Calculated properties

Q: What does DFT (PBE) give for LuFe4Ge2 [Pnnm, No. 58]?
A: The largest local spin magnetic moment μ_spin is 2.190 Bohr magnetons.
Measurements on LuFe4Ge2 (Pnnm) find an ordered moment of 0.44 μB (orthorhombic low-temperature phase, powder, for Fe, neutron diffraction).

Q: What does DFT (r2SCAN) give for TaNbAsP [Pmm2] (+1.5% biaxial strain in the (001) plane)?
A: The strain energy per atom is 8.338 meV per atom and the avg. in-plane stress (+ = tension) is 5.451 GPa.